DFT results

Ti3CN2 (space group P-3m1) by DFT-PBEsol => lattice constant a 2.995 Å, c-axis lattice parameter 7.332 Å, mass density 5.354 g/cc, average nearest-neighbor distance 2.109 Å, minimum interatomic distance 2.103 Å
SnPbSe$_2$, atomically thin sheet by DFT-PBE => lattice constant a 4.342 Å, b-axis length 4.413 Å, average nearest-neighbor distance 2.772 Å, geometric thickness (center to center of the outermost atoms) 2.797 Å, avg. distance from Pb to its 3 NNs 2.954 Å
coesite (SiO$_2$), Ga-on-Si substitution (site 2 of 2), 1 of 8 replaced by DFT-PBEsol => lattice constant a 7.361 Å, b-axis length 12.70 Å, c-axis lattice parameter 7.333 Å, mean distance between the dopant and its 4 nearest neighbours 1.812 Å, per-atom volume change ΔV/V$_0$ 5.616 %
β-AuSe (space group C2/m), P substituting for Se, 1 in 18 by PBE+D3(BJ) => lattice constant a 7.563 Å, b-axis length 3.756 Å, c-axis lattice parameter 6.549 Å, mean distance between the dopant and its 3 nearest neighbours 2.403 Å, per-atom volume change ΔV/V$_0$ -2.191 %
CoNi$_2$Si$_6$ (space group Immm, no. 71), Al-on-Si substitution (next to 2 Co and 2 Ni), 1 of 24 replaced by DFT-PBEsol => lattice constant a 3.785 Å, b-axis length 5.349 Å, c-axis lattice parameter 11.36 Å, mean distance between the dopant and its 4 nearest neighbours 2.383 Å, per-atom volume change ΔV/V$_0$ 0.434 %
CaBi2O4 (space group Imma), Sb substituting for Bi (4-fold site), 1 in 8 by DFT-r2SCAN => lattice constant a 6.797 Å, b-axis length 7.191 Å, c-axis lattice parameter 9.720 Å, mean distance between the dopant and its 4 nearest neighbours 2.198 Å, per-atom volume change ΔV/V$_0$ -0.479 %
SnSiO4 (space group P21) by DFT-PBEsol => lattice constant a 5.328 Å, b-axis length 4.237 Å, c-axis lattice parameter 7.807 Å
AuAlC$_2$N$_4$ (space group C2/m, no. 12), B-on-C substitution, B doping level: 25% by DFT-PBE => lattice constant a 9.849 Å, b-axis length 3.126 Å, c-axis lattice parameter 6.249 Å, mean distance between the dopant and its 2 nearest neighbours 1.342 Å, per-atom volume change ΔV/V$_0$ -2.558 %
NaLiGeTeO$_6$ (space group R3, no. 146), In-on-Ge substitution, 1 of 4 replaced by DFT-r2SCAN => lattice constant a 5.144 Å, c-axis lattice parameter 15.39 Å, mean distance between the dopant and its 6 nearest neighbours 2.139 Å, per-atom volume change ΔV/V$_0$ 3.132 %
HfZr3N4 (space group Imm2), Cl substituting for N (next to 2 Hf and 4 Zr), 25% Cl by DFT-r2SCAN => lattice constant a 3.222 Å, b-axis length 11.77 Å, c-axis lattice parameter 5.685 Å, mean distance between the dopant and its 6 nearest neighbours 2.557 Å, per-atom volume change ΔV/V$_0$ 12.81 %
ordered Mg$_{0.5}$Zn$_{0.5}$O (space group Pmm2, no. 25), Bi-on-Zn substitution (site 1 of 3), Bi doping level: 16.7% by DFT-PBEsol => lattice constant a 3.076 Å, b-axis length 4.319 Å, c-axis lattice parameter 9.411 Å, mean distance between the dopant and its 6 nearest neighbours 2.370 Å, per-atom volume change ΔV/V$_0$ 9.086 %
CaInAlO$_4$ (space group R3m, no. 160) by DFT-PBEsol => lattice constant a 3.376 Å, c-axis lattice parameter 26.59 Å, mass density 4.668 g/cc, average nearest-neighbor distance 2.001 Å, minimum interatomic distance 1.827 Å
CoZnTe$_2$ (space group P$\bar{4}$m2, no. 115), ε$_{biaxial}$ = +3%, strain plane (001) by DFT-PBEsol => lattice constant a 4.286 Å, c-axis lattice parameter 5.654 Å
EuGa$_4$ (space group I4/mmm, no. 139) by DFT-PBE => lattice constant a 4.431 Å, c-axis lattice parameter 10.62 Å, mass density 6.865 g/cc, average nearest-neighbor distance 2.719 Å, avg. distance from Ga to its 4 NNs 2.609 Å [expt.: a = 4.39, c = 10.672 Å (tetragonal BaAl4-type, 90 K, single crystal X-ray diffraction)]
ordered Al$_{0.5}$In$_{0.5}$N (space group Cm, no. 8) by DFT-PBE => lattice constant a 12.23 Å, b-axis length 3.332 Å, c-axis lattice parameter 5.822 Å, mass density 5.372 g/cc, average nearest-neighbor distance 1.974 Å, conventional unit cell angle β 117.7 deg
Hf3SSe2Te3 (space group P3m1), Cl substituting for Te (site 2 of 3), 16.7% Cl by r²SCAN+D3(BJ) => lattice constant a 3.785 Å, c-axis lattice parameter 19.22 Å, mean distance between the dopant and its 3 nearest neighbours 2.662 Å, per-atom volume change ΔV/V$_0$ -2.792 %